Calculated properties

ordered Cd$_{0.5}$Zn$_{0.5}$S$_{0.5}$Se$_{0.5}$ in P3m1 | PBE+D3 | bulk modulus 66 GPa
polar orthorhombic HfO$_{2}$ in Pca2$_{1}$ | PBEsol | Debye temperature from elastic constants 498.7 K [experiment: HfO2 (P21/c): Debye temperature 484 K (polycrystal, from elastic constants, from sonic-resonance elastic moduli)]
Ti$_{2}$CN in R$\bar{3}$m, +1.5% uniaxial strain parallel to [1$\bar{1}$00] | PBE | density of states within about 0.2 eV of the Fermi energy 0.342 states/eV per atom | Fermi velocity averaged over the Fermi surface 5.819 10⁵ m/s | elastic strain energy 2.866 meV atom⁻¹ | σ (uniaxial, tension positive) 6.695 GPa
TiMoSSe3 in P3m1, on the lattice of WMoSSe3 | PBE+D3(BJ) | density of states within about 0.2 eV of the Fermi energy 0.249 states/eV per atom
KCuVN$_{2}$ in P$\bar{4}$m2 | PBEsol | average volume per atom 15 Å3/atom
Nd2SbO2 in I4/mmm, +2% biaxial strain in the (110) plane | PET-OMat-S (machine-learned potential) | elastic strain energy 7.322 meV atom⁻¹ | average in-plane stress (tensile positive) 2.544 GPa
CsCl-type HfPt | PBEsol (remark: doubtful) | Debye temperature from elastic constants 178.4 K
GeTi$_{3}$C$_{3}$Sn in Pmmm | r2SCAN | heat of formation 0.1 eV/atom
Nb$_{5}$C$_{2}$N$_{3}$ in R$\bar{3}$m, biaxially strained by -1% in the (10$\bar{1}$0) plane | PBE | theoretical E$_{gap}$ 0.0 eV
ordered SnS$_{0.75}$Se$_{0.25}$, 2D sheet | RPBE | theoretical E$_{gap}$ 0.9 eV
ordered ZrS$_{0.25}$Se$_{1.75}$, 2D sheet | HSE06 | theoretical E$_{gap}$ 1.2 eV
In$_{5}$AlPSb$_{5}$ in Cm, +2% uniaxial strain parallel to [100] | MACE-MPA-0 (machine-learned potential) | average volume per atom 33 Å3/atom
NaTlSb$_{2}$Se$_{4}$ in C2/m, -1% uniaxial strain parallel to [001] | SevenNet-0 (machine-learned potential) | min. optical phonon freq. at Γ (imag. as negative) 31.57 cm-1
fluorite-type SnO2 in Fm-3m | rSCAN | theoretical E$_{gap}$ 0.4 eV [experiment: SnO2 (tetragonal, P42/mnm): band gap 3.6 eV]
CoNi$_{5}$Al$_{6}$ in P2/m | EAM (force field) | average volume per atom 11 Å3/atom
Ba$_{2}$MnMoO$_{6}$ in Fm$\bar{3}$m, under an applied pressure of 4.5 GPa | PBE | theoretical E$_{gap}$ 0.0 eV
AlIn3O6 in R3, -1% biaxial strain in the (10-10) plane | PBE | effective mass of electrons 0.20 m₀
SnSi$_{4}$CGe$_{4}$ in R3m, under an applied pressure of 3 GPa | GFN1-xTB (tight binding) | density of states within about 0.2 eV of the Fermi energy 0.119 states/eV per atom
ordered PbHf$_{0.5}$Ti$_{0.5}$O$_{3}$ in P4mm, biaxially strained by +0.75% in the (100) plane | PBE | hole effective mass (harmonic mean over directions) 0.572 m₀ | elastic strain energy 0.753 meV atom⁻¹ | average in-plane stress (tensile positive) 1.402 GPa
CdGe$_{2}$SiS$_{5}$ in Cm | HSE06@PBE | theoretical minimum direct band gap 1.484 eV
Ge3Si3N8 in R3, +1% biaxial strain in the (0001) plane | HSE06@PBE | theoretical E$_{gap}$ 4.0 eV
In3PAsN in Pm | MACE-MPA-0 (machine-learned potential) | min. optical phonon freq. at Γ (imag. as negative) 46.08 cm-1
LaAgCu in P$\bar{6}$m2, applied [1$\bar{1}$00]–[11$\bar{2}$0] shear of +2.25% | PBE | average nearest-neighbor distance 2.834 Å | minimum distance from Ag to its nearest neighbors 2.637 Å | maximum distance from Ag to its first-shell neighbors 2.652 Å
VTe2, sheet, on the lattice of MoTe2 | PBEsol (remark: without LO-TO splitting) | top zone-centre optical mode 305 cm-1